ThCr2Si2-type KNi2Se2: calculated and measured properties

Volume: calculated: PBE 20.53 Å³/atom; r²SCAN 20.17 Å³/atom; SevenNet-l3i5 (machine-learned potential) 20.43 Å³/atom; PET-MAD-S 1.6 (machine-learned potential) 20.04 Å³/atom | lab: 20.49 Å³/atom (diffraction); 20.49 Å³/atom (300 K, diffraction)
Lattice constant c: calculated: PBE 13.1 Å | lab: 13.412 Å (300 K, diffraction); 13.414 Å (tetragonal ThCr2Si2-type, powder, diffraction)